How well do first-principles methods describe C3H5N5O (P21/c)?

Volume. Calculations give 8.99 Å³/atom with r²SCAN+rVV10. In the lab it is 9.49 Å³/atom (diffraction).